DFT results

## MgAl2O4 spinel, temperature: 300, grain: 20, mass of: Mg, mass: 109.8
Boltzmann equation in r2SCAN, with Mg's mass set to 109.8 results
κ_l,avg (300 K, BTE, r2SCAN, mass of one element modified): 26.91 W m⁻¹ K⁻¹
phonon thermal conductivity κ_ph in the highest-κ direction at 300 K, from the Boltzmann equation with r2SCAN and a modified mass for one element: 26.91 W m⁻¹ K⁻¹
smallest principal component of the lattice thermal conductivity tensor at 300 K from the Boltzmann transport equation with r²SCAN and a modified mass for one element: 26.91 W m⁻¹ K⁻¹
lattice thermal conductivity anisotropy κ_max/κ_min at 300 K with one element's mass changed (BTE, r2SCAN): 1.00
orientationally averaged lattice thermal conductivity κ_l at 300 K with monoisotopic elements and mass substitution on one species (Peierls–Boltzmann equation, r2SCAN): 28.88 W m⁻¹ K⁻¹
average phonon linewidth-to-frequency ratio at 300 K from the r2SCAN Boltzmann transport equation with the mass of one element modified: 0.90 %

## hexagonal AlRhO3 (No. 194)
HSE06 hybrid DFT results
theoretical band-gap energy: 3.85 eV

## orthorhombic Zr2Ga3 (No. 43), (311) surface
r2SCAN+rVV10 results
surface energy per unit area: 2.01 J/m²

## tetragonal Mg2TeSe (No. 115), (100) surface
r2SCAN meta-GGA results
surface energy per unit area: 0.43 J/m²

## Re2SbO6 (C2/c)
r2SCAN meta-GGA results
plasma frequency anisotropy ω_p,mid/ω_p,max along the principal axes: 0.95
solar absorptance α_s (flat surface): 64 %
T_vis (daylight, 10 nm thick film): 64 %
plasmonic figure of merit −ε′/ε″ at 633 nm: 0.00
reflectance (633 nm): 26 %
reflectance difference between polarizations at 633 nm: 18 points

## hexagonal YScO3 (No. 185)
HSE06, on the structure from r2SCAN, of the electrons alone, at long wavelengths results
birefringence Δn calculated with HSE06: 0.046
index of refraction calculated with HSE06: 1.930

## tetragonal Ta2Mo (No. 139)
r2SCAN meta-GGA results
spread of SC gap Δ(k) over the FS, r2SCAN: 79 %
coherence length ξ of the defect-free superconductor calculated with the r2SCAN functional: 129 nm
clean-limit London penetration depth: 38 nm
twice the first moment of the Eliashberg function α²F(ω) in r2SCAN: 196 meV²
logarithmic average phonon frequency ω_log in r2SCAN: 12.0 meV

## chalcopyrite LiAlTe2, (101) surface
r2SCAN+rVV10 results
surface energy per unit area: 0.50 J/m²

## tetragonal Cu2BeGeS4 (No. 121)
HSE06 hybrid DFT results
static dielectric constant: 8.4

## orthorhombic Hf3GaC (No. 63)
Ziman's formula (on r2SCAN's electron-phonon coupling, with PBEsol's spin-orbit correction) results
phonon-limited TCR at 300 K (r2SCAN, including any SOC correction): 0.372 % per K

## Cu3HfTe4 (P-43m)
r2SCAN+rVV10 results
magnetic moment per atom: 0.00 μB/atom

## hexagonal ThAuSi (No. 187)
r2SCAN meta-GGA results
mean atomic volume: 22.3 Å³/atom
measured: volume = 21.81 Å³/atom (diffraction)

## orthorhombic Zr4SiN2 (No. 63)
r2SCAN meta-GGA results
mean atomic volume: 15.4 Å³/atom

## tetragonal NdCoGe (No. 129)
r2SCAN meta-GGA results
calculated density: 7.58 g/cm³
energy above the lowest-energy combination of other phases: 26 meV per atom
DOS at E_F: 0.37 per eV per atom

## Ruddlesden-Popper BaLa2Fe2O7
r2SCAN meta-GGA results
shear modulus of elasticity: 77 GPa
Young's modulus: 199 GPa

## rhombohedral MgAl2Se4 (No. 166)
r2SCAN+rVV10 results
magnetic moment per atom: 0.00 μB/atom

## orthorhombic CuSnON (No. 26)
HSE06 hybrid DFT results
theoretical band-gap energy: 1.31 eV

## SrCu2O4 (I41/amd)
r2SCAN+U results
ΔE_f: -1.33 eV per atom

## Rh8Zn5B4 (Cmmm)
r2SCAN meta-GGA results
calculated density: 9.77 g/cm³
energy above the lowest-energy combination of other phases: 5 meV per atom
cohesive energy: 4.90 eV per atom
DOS at E_F: 0.23 per eV per atom

## Cu2HgSiS4 (I-42m), temperature: 600, carriers: holes, doping: 19
r2SCAN meta-GGA results
μ_h (AMSET, 600 K, second-best axis): 5 cm2/V·s
polar optical phonon (POP) fraction of intrinsic hole scattering at 600 K: 94 %
Fröhlich scattering rate for holes in the pristine material at 600 K: 230.0 per ps
hole mobility at p = 10¹⁹ cm⁻³ and 600 K (AMSET): 5 cm2/V·s
electrical conductivity σ computed with AMSET for 10¹⁹ cm⁻³ hole doping at 600 K: 7 S/cm
doping-optimised p-type AMSET power factor along the most favourable axis at 600 K: 22.4 μW/(cm K²)

## rhombohedral Nd2SBr2 (No. 166)
rev-vdW-DF2 results
remark: 4f moments left out
magnetic moment per atom: 0.00 μB/atom

## monoclinic Na2MgSnTe4 (No. 5)
HSE06 hybrid DFT results
theoretical minimum vertical gap between the valence and conduction bands: 1.95 eV

## orthorhombic MnIn2F6 (No. 74)
HSE06+D3 results
magnetic moment per atom: 0.00 μB/atom

## rhombohedral Cu3Mg2SbO6 (No. 167)
Kwant, on bands from HSE06 with spin-orbit coupling results
area-specific tunnel resistance at V = 0: 4.4 log₁₀ of Ω cm²
tunnel current density J_tun at a reverse voltage of 0.3 V: -2.2 log₁₀ of A/cm²